{"compound": "rocksalt yttrium monobismuthide", "space_group": "Fm-3m", "system": "neutral yttrium vacancy defect (VY), Y-rich case, periodic cell with 32 atoms", "method": "MACE-MPA-0 (machine-learned potential)", "E_form [eV]": 3.51}
{"compound": "AsCd2Cl", "space_group": "P3m1", "method": "WC", "remark": "doubtful: it includes the strain energy of another functional's geometry", "ΔEf [eV per atom]": -0.32}
{"compound": "PtSSe", "system": "sheet", "method": "optB88-vdW", "remark": "doubtful", "ionization energy [eV]": 6.53}
{"compound": "ordered Cs0.25K0.75Cl", "space_group": "Pm-3m", "method": "DFT (PBE)", "remark": "doubtful", "hole effective mass (harmonic mean over directions) [m_0]": 1.401}
{"compound": "Co3F8Li4O", "space_group": "Cm", "system": "cobalt-site manganese (MnCo) (site 2 of 3), substituted fraction x = 1/9", "method": "r2SCAN+rVV10", "remark": "doubtful: it includes the strain energy of another functional's geometry", "energy of substitution [eV]": -1.21}
{"compound": "ordered In0.5Al0.5P", "space_group": "Pmn2_1", "method": "WC", "computed band gap Eg [eV]": 1.31, "expt.": "In0.5Al0.5P (zincblende random alloy, F-43m): smallest direct gap 2.6 eV (film, low-temperature optical absorption)"}
{"compound": "FeCo2NiB4", "space_group": "Amm2", "system": "neutral B vacancy (next to 2 B, 4 Co and 3 Ni), 24-atom cell", "method": "DFT (PBEsol)", "average DOS within approximately ±0.4 eV of the Fermi level [states/eV per atom]": 0.666, "spin polarization P close to the Fermi level [%]": -8.32, "total magnetic moment per cell [μ_B]": 1.396, "largest on-site spin moment [μ_B]": 0.584}
{"compound": "(110) zincblende cadmium(II) telluride surface", "space_group": "F-43m", "system": "d_slab = 4.7 Å", "method": "hybrid DFT (HSE06)", "computed band gap Eg [eV]": 2.69, "expt.": "bulk CdTe (zinc blende, F-43m): band gap 1.5 eV"}
{"compound": "ordered Cd0.5Hg0.5S", "space_group": "P3m1", "system": "sulfur-site selenium (SeS) (next to 1 Cd and 3 Hg), substituted fraction x = 1/18", "method": "PET-OMAD-S (machine-learned potential)", "energy of substitution [eV]": 0.06}
{"compound": "(100) CoHfNiSi2 surface", "space_group": "I-4m2", "system": "d_slab = 7.4 Å", "method": "DFT (PBE)", "work function φ [eV]": 4.19}
{"compound": "h-tungstic oxide", "space_group": "P6/mmm", "method": "PBE0@PBE", "computed lowest direct bandgap [eV]": 3.570, "expt.": "WO3 (P21/c): smallest direct gap 3.5 eV (direct optical gap, photoelectrochemical)"}
{"compound": "C2SiW", "space_group": "P6_3mc", "method": "DFT (PBE)", "a-axis length [Å]": 3.107, "c lattice constant [Å]": 11.27}
{"compound": "N2WZr", "space_group": "P-6m2", "system": "zirconium-site tin (SnZr), x_Sn = 25%", "method": "DFT (r2SCAN)", "average DOS within approximately ±0.4 eV of the Fermi level [states/eV per atom]": 0.381}
{"compound": "zircon-type hafnium orthosilicate", "method": "PBE0@PBE", "computed width of the largest electronic gap close to EF [eV]": 8.068, "computed HOMO-LUMO gap [eV]": 8.068, "expt.": "HfSiO4 (amorphous): band gap 6.0 eV"}
{"compound": "ordered Ba0.5Ca0.5WO4", "space_group": "I-4", "method": "optB86b-vdW", "remark": "doubtful: it includes the strain energy of another functional's geometry", "excess enthalpy over a mechanical mixture of I41/a CaWO4 and I41/a BaWO4 [meV per atom]": 34.06}
{"compound": "C4NbTa2Ti", "space_group": "P2/m", "method": "DFT (PBE)", "a-axis length [Å]": 5.445, "b lattice parameter [Å]": 3.146, "c lattice constant [Å]": 5.452, "lattice parameter β (conventional cell) [degrees]": 109.5}
{"compound": "Cu2In2S3Se", "space_group": "C2", "system": "Br substituting for S (site 1 of 2), 1 in 12", "method": "DFT (PBEsol)", "energy of substitution [eV]": 1.00}
{"compound": "(10-10) C14 Laves phase MgZn2 surface", "system": "d_slab = 13.4 Å", "method": "DFT-LDA", "work function φ [eV]": 3.66}
{"compound": "HfSn2S6", "system": "sheet", "method": "AM05", "hole effective mass (harmonic mean over directions) [m_0]": 0.378}
{"compound": "AsPd5Tl", "space_group": "P4/mmm", "system": "neutral thallium-on-palladium antisite (TlPd) (12-fold site), 28-atom supercell, elemental reference states", "method": "DFT (PBE)", "remark": "doubtful: it includes the strain energy of another functional's geometry", "E_form [eV]": 1.93}
{"compound": "(010) ordered Sb2Se1.5Te1.5 surface", "space_group": "C2/m", "system": "d_slab = 6.2 Å", "method": "PET-OMat-S (machine-learned potential)", "surface formation energy [J m⁻²]": 0.33}
{"compound": "Ge2Sb2Se5", "space_group": "P-3m1", "system": "2D sheet, 2 ML", "method": "DFT-LDA", "electron affinity (EA) [eV]": 4.99}
{"compound": "CoTa2O6 (cobalt(II) tantalate)", "space_group": "P4_2/mnm", "system": "(001) face, d_slab = 18.0 Å", "method": "DFT (r2SCAN)", "largest on-site spin moment [μ_B]": 2.685}
{"compound": "ordered Ge1.5Si1.5N4", "space_group": "Imm2", "method": "DFT (PBE)", "volume [Å3/atom]": 9.4}
{"compound": "NbScSi", "space_group": "Fmmm", "system": "silicon-site aluminum (AlSi), x_Al = 8.33%", "method": "AM05", "average DOS within approximately ±0.4 eV of the Fermi level [states/eV per atom]": 0.674}
{"compound": "(11-20) hcp yttrium surface", "system": "d_slab = 9.0 Å", "method": "DFT (PBEsol)", "⟨dNN⟩ [Å]": 3.416, "geometric slab thickness excluding atomic radii [Å]": 7.000, "shortest interatomic distance [Å]": 3.411}
{"compound": "Mg2HgZnO4", "space_group": "Amm2", "system": "(010) surface, 12.0 Å film", "method": "DFT (r2SCAN)", "surface formation energy [J m⁻²]": 0.81}
{"compound": "scheelite-type lead(II) molybdate", "method": "DFT (r2SCAN)", "volume [Å3/atom]": 15.0, "expt.": "volume 14.90 Å³/atom (diffraction)"}
{"compound": "SrSi2 (strontium disilicide)", "space_group": "P4_332", "system": "(001) face, d_slab = 4.9 Å", "method": "DFT (PBEsol)", "surface formation energy [J m⁻²]": 0.92}
{"compound": "(001) NSeTa surface", "space_group": "P2_1/c", "system": "d_slab = 8.4 Å", "method": "DFT (PBEsol)", "⟨dNN⟩ [Å]": 2.143, "geometric slab thickness excluding atomic radii [Å]": 9.540, "shortest interatomic distance [Å]": 1.868}
{"compound": "ordered BaZr0.5Ti0.5O3", "space_group": "P4mm", "system": "oxygen-site nitrogen (NO) (next to 1 Ti and 1 Zr), x_N = 16.7%", "method": "DFT (r2SCAN)", "total magnetic moment per cell [μ_B]": 1, "largest on-site spin moment [μ_B]": 0.549}
{"compound": "Fe2Ni3", "space_group": "Immm", "system": "(001) surface, 19.0 Å film", "method": "DFT (PBE)", "work function φ [eV]": 4.43}